Y₂GaSn₂Sb (space group Amm2)
functional: PET-OMAD-S (machine-learned potential)
remark: without LO-TO splitting
highest phonon wavenumber at q = 0 (without LO–TO splitting): 186 cm⁻¹

rocksalt barium selenide (space group Fm3̄m), at a pressure of 1.5 GPa
functional: PBEsol
remark: without LO-TO splitting
highest phonon wavenumber at q = 0 (without LO–TO splitting): 118 cm⁻¹
measured: BaSe (Fm-3m) at ambient pressure: highest zone-centre phonon 100 cm⁻¹ (infrared reflection TO mode)